DFT results

## InGaGeF6 (space group P3m1)
hybrid DFT (HSE06) results
calculated minimum direct band gap: 4.31 eV
calculated SOC-corrected band gap: 4.22 eV

## K₂ReBr₄Cl₂ (space group C2/m, No. 12)
hybrid DFT (HSE06) results
calculated minimum direct band gap: 2.81 eV

## Cs2CdSnF6 (space group P4/mmm)
hybrid DFT (HSE06) results
calculated minimum direct band gap: 3.30 eV
calculated SOC-corrected band gap: 1.95 eV
calculated min. direct gap (incl. SOC): 3.05 eV

## CuZn₂(AsO₄)₂ (space group P1̄, No. 2)
hybrid DFT (HSE06) results
calculated minimum direct band gap: 4.09 eV

## C28H28N2Ni2O14 (space group P-1)
hybrid DFT (HSE06) results
calculated minimum direct band gap: 3.61 eV

## CsCe₂(PO₄)₃ (space group R3̄c, No. 167)
DFT (r2SCAN) results
calculated minimum direct band gap: 1.86 eV

## K₃GeO₃(NH₂) (space group P1̄, No. 2)
DFT (r2SCAN) results
calculated minimum direct band gap: 4.03 eV

## austinite calcium zinc arsenate hydroxide
hybrid DFT (HSE06) results
calculated minimum direct band gap: 4.87 eV
calculated SOC-corrected band gap: 4.87 eV

## NaSr₂SbBr₈ (space group P2/m, No. 10)
hybrid DFT (HSE06) results
calculated minimum direct band gap: 3.32 eV
calculated SOC-corrected band gap: 3.18 eV
calculated min. direct gap (incl. SOC): 3.19 eV

## ordered Rb₀.₅Li₀.₅BiMo₂O₈ (space group C2/c, No. 15)
hybrid DFT (HSE06) results
calculated minimum direct band gap: 3.97 eV
calculated SOC-corrected band gap: 3.67 eV
calculated min. direct gap (incl. SOC): 3.67 eV

## C₁₀H₁₁NOS (space group P1̄, No. 2)
hybrid DFT (HSE06) results
calculated minimum direct band gap: 4.82 eV
calculated SOC-corrected band gap: 4.80 eV

## K2TiO2S (space group C2/c)
hybrid DFT (HSE06) results
calculated minimum direct band gap: 3.88 eV
calculated SOC-corrected band gap: 3.84 eV

## Na₃AuIn₃O₈ (space group C2/m, No. 12)
hybrid DFT (HSE06) results
calculated minimum direct band gap: 2.11 eV
calculated SOC-corrected band gap: 1.70 eV

## RbMnOsO6 (space group P312)
hybrid DFT (HSE06) results
calculated minimum direct band gap: 1.81 eV

## Rb4VF6 (space group R-3c)
hybrid DFT (HSE06) results
calculated minimum direct band gap: 2.77 eV

## C₁₄H₁₁Br₂N₃O₂ (space group P1̄, No. 2)
r2SCAN+rVV10 results
calculated minimum direct band gap: 2.73 eV

## K₃CeNp₂Te₆ (space group C2/m, No. 12)
r2SCAN+rVV10 results
calculated minimum direct band gap: 0.90 eV
calculated SOC-corrected band gap: 0.67 eV

## tellurium trioxide (space group Pnma, No. 62)
hybrid DFT (HSE06) results
calculated minimum direct band gap: 2.88 eV
calculated SOC-corrected band gap: 2.87 eV
calculated min. direct gap (incl. SOC): 2.88 eV
experimental value: TeO3 (VF3-type rhombohedral (phase I, beta-TeO3), R-3c): band gap = 3.25 eV (powder)

## Na₂Li₂NiTeO₆ (space group C2, No. 5)
hybrid DFT (HSE06) results
calculated minimum direct band gap: 4.27 eV
calculated SOC-corrected band gap: 4.22 eV

## PuBr₃F (space group P1, No. 1)
hybrid DFT (HSE06) results
calculated minimum direct band gap: 1.55 eV

## Ag₃F₈ (space group P2₁/c, No. 14)
hybrid DFT (HSE06) results
calculated minimum direct band gap: 2.49 eV

## Li₅Ni₅Co₂O₁₂ (space group C2, No. 5)
r2SCAN+U results
calculated minimum direct band gap: 0.09 eV

## Cs₂CaFeI₆ (space group C2/m, No. 12)
hybrid DFT (HSE06) results
calculated minimum direct band gap: 3.31 eV
calculated SOC-corrected band gap: 3.12 eV

## (O₂)PbF₅ (space group P1̄, No. 2)
hybrid DFT (HSE06) results
calculated minimum direct band gap: 2.92 eV
calculated SOC-corrected band gap: 2.92 eV